We ran PBE on a (001)-oriented slab of tantalum carbide (TaC) (approximately 11 Å thick, with Zr on the outermost Ta sites) and found that its workfunction is 2.99 eV.
We ran PBE on a neutral O vacancy (site 2 of 3) in ZnV2O6 (C2) (36-atom cell, from the pure elements) and found that its defect formation enthalpy ΔHf is 3.86 eV.
When the point defect Ge_Si⁰ (4-fold site) in Ge₃Si₃N₈ (#166) (28-atom supercell) is calculated with LDA, the calculated width of the largest electronic gap close to EF is 1.587 eV and the calculated ε(lowest unoccupied) − ε(highest occupied) is 1.587 eV.
We ran PBEsol on SiGe3C4 (P-43m) and found that its average volume per atom is 11.5 A^3/atom.
We ran HSEsol on the (10-10) surface of wurtzite BP (P63mc) (13.9 Å film) and found that its calculated minimum vertical band gap is 2.190 eV. Measurements on BP (F-43m) find a smallest direct gap of 4.25 eV (film, photo- and electroreflectance).
We ran PET-OMat-S (machine-learned potential) on the point defect Zr_Lu in half-Heusler LuNiSb (1/8 substitution) and found that its ΔE_sub is 0.48 eV.
We ran PBE+D3(BJ) on a two-dimensional structure of WMo₃SeTe₇ (#6) (2-layer stack) and found that its electronic density of states near the Fermi level (within about 0.2 eV) is 0.312 states/eV per atom.
We ran PET-OMAD-S (machine-learned potential) on ScIn₃Al₂N₆ (#8) and found that its average volume per atom is 13.5 A^3/atom.
When the point defect S_F in calcium fluoride (CaF₂) (#225) (1/16 substitution) is calculated with r²SCAN (remark: doubtful: the cells may differ in a second way, such as a distortion that only some of them made, so their differences needn't come from the stated change), the ΔE_sub is 7.48 eV.
We ran PBE on FeCoNi₂B₂ (#42) and found that its electronic density of states near the Fermi level (within about 0.2 eV) is 0.871 states/eV per atom, its spin polarization P close to the Fermi level is -38.23 % and its maximum spin magnetic moment on a single atom is 2.106 μ_B.
We ran PET-OMat-S (machine-learned potential) on PtPd₂NiSi₄ (#6) and found that its average volume per atom is 14.4 A^3/atom.
When a neutral N vacancy in MoN (P63/mmc) (32-atom cell) is calculated with PBE, the electronic density of states near the Fermi level (within about 0.4 eV) is 0.410 states/eV per atom.
When the (10-10) surface of Zr₃CN₂ (#164) (slab thickness = 5.6 Å) is calculated with LDA, the electronic density of states near the Fermi level (within about 0.2 eV) is 0.513 states/eV per atom.
We ran PBEsol on Ag (Fm-3m) (remark: doubtful) and found that its electronic density of states near the Fermi level (within about 0.4 eV) is 0.262 states/eV per atom.
We ran PBEsol on the (110) surface of cubic aluminum nitride (#216) (slab thickness = 6.2 Å) and found that its calculated electronic band gap is 2.48 eV. In the lab, bulk AlN (zinc blende, F-43m) shows a band gap of 5.34 eV (indirect).
When the (11-20) surface of 15R-zinc sulfide (slab thickness = 3.8 Å) is calculated with PBEsol, the valence band maximum below the vacuum level is 6.15 eV. In the lab, ZnS (phase not stated) shows an ionisation energy of 7.5 eV.